Computed values

| compound | symmetry | method | atomic volume [A^3/atom] | measured |
|---|---|---|---|---|
| CaB2SnO6 | R-3 | PET-OMat-S (machine-learned potential) | 11.4 | volume = 10.96 Å³/atom (diffraction) |
| K2Ni3SbO8 | R-3m | CHGNet 0.3.0 (machine-learned potential) | 13.5 | - |